According to PET-MAD-S 1.6+D3(BJ) (machine-learned potential), Al<sub>3</sub>NP<sub>2</sub> (P3m1) has a formation energy per atom of -0.71 eV atom⁻¹. According to DFT (PBEsol), calcium metavanadate (C2/m) (remark: doubtful) has a lattice constant a of 10.57 Å. Experiment gives it a = 10.049, b = 3.671, c = 7.033 Å (powder XRD, on the paper's own axes). At the SevenNet-0 (machine-learned potential) level, Ca<sub>2</sub>ZnIn<sub>3</sub> (Cm) shows a bulk modulus B<sub>0</sub> of 38 GPa. According to HSE12+SOC, Cs3F2Br (P-3m1) (-4.5% biaxial strain in the (10-10) plane) has a calculated band gap of 5.85 eV.